According to PBE, BeBC in P-3m1 has a volume of 6.6 Å³ per atom.

According to r2SCAN, Fe3PtB in Pm-3m has a volume of 11.9 Å³ per atom.

At the LAK level, Ba₂P₄Si in #122 shows a volume of 26.8 Å³ per atom.

At the r2SCAN level, Os₂ScTa in #225 shows a volume of 16.1 Å³ per atom.

According to r2SCAN+rVV10, SiS₂ (silicon disulfide) in #152 has a volume of 21.2 Å³ per atom. Measurements on SiS2 (I-42d) find a volume of 21.34 Å³/atom (diffraction).

At the PBE level, GeO₆Si₂ in #24 shows a volume of 15.8 Å³ per atom.

According to r2SCAN+U+rVV10, H₄MnNaO₄ in #2 has a volume of 8.9 Å³ per atom.

According to r2SCAN, TcH in P63/mmc has a volume of 8.0 Å³ per atom.

According to r2SCAN, Li5SbS4 in R-3m has a volume of 17.9 Å³ per atom.

At the r2SCAN+rVV10 level, K₂O₇Ti₃ in #11 shows a volume of 13.2 Å³ per atom.

According to r2SCAN+rVV10, CrO₄Ti in #65 has a volume of 9.9 Å³ per atom.

According to r2SCAN, B₂BaO₆Si in #167 has a volume of 11.0 Å³ per atom.